{"compound": "scheelite-type BaMoO4", "space_group": "I4_1/a, #88", "system": "based on the r2SCAN crystal structure", "method": "G0W0@PBE", "calculated smallest direct gap [eV]": 6.48, "measured": "band gap = 4.43 eV (Urbach fit of absorption edge)"}
{"compound": "TmFeO3", "space_group": "Pnma", "method": "B3LYP", "remark": "4f levels left out", "calculated energy band gap [eV]": 3.55}
{"compound": "α-Al2O3", "method": "PBE0", "single-crystal elastic constant C33 [GPa]": 503, "single-crystal elastic constant C44 [GPa]": 149, "single-crystal elastic constant C66 [GPa]": 167, "measured": "C33 = 501 GPa (corundum, 298 K), C44 = 145 GPa (sapphire, single crystal), C66 = 167 GPa (trigonal, single crystal)"}
{"compound": "Bi4Ge3O12", "space_group": "I-43d, #220", "method": "DFT (PBEsol)", "enthalpy of formation [eV/atom]": -1.53}
{"compound": "CsInTe2", "space_group": "C2/c, #15", "method": "DFT (PBE)", "enthalpy of formation [eV/atom]": -0.75}
{"compound": "S4TaTl3", "space_group": "I-43m, #217", "method": "HSE06, corrected for spin-orbit coupling", "calculated energy band gap [eV]": 2.77, "measured": "band gap = 2.7 eV (optical absorption edge)"}
{"compound": "GeP4Rb4Se12", "space_group": "Pca2_1, #29", "method": "optB88-vdW", "lattice parameter a [Å]": 14.214, "b [Å]": 7.271, "cell length c [Å]": 24.440, "measured": "a = 14.188, b = 7.357, c = 24.291 Å (293 K, diffraction, on the paper's own axes)"}
{"compound": "Ruddlesden-Popper Ba2S4Zr", "method": "revPBE", "enthalpy of formation [eV/atom]": -1.88}
{"compound": "rhombohedral BiI3", "space_group": "R-3", "method": "HSE06 hybrid DFT", "enthalpy of formation [eV/atom]": -0.52, "measured": "formation enthalpy = -150 kJ/mol (298 K)"}
{"compound": "As2Mn2Sr", "space_group": "P-3m1, #164", "method": "r²SCAN+D4", "remark": "in its own antiferromagnetic order", "total magnetic moment per atom [μ_B/atom]": 0.00}
{"compound": "PRe2", "space_group": "Pnma, #62", "method": "r2SCAN meta-GGA", "bulk modulus B [GPa]": 318, "measured": "bulk modulus = 304 GPa (powder)"}
{"compound": "brownmillerite Ca2Fe2O5", "method": "B3LYP", "single-crystal elastic constant C33 [GPa]": 217, "single-crystal elastic constant C44 [GPa]": 68.9, "single-crystal elastic constant C66 [GPa]": 65.9}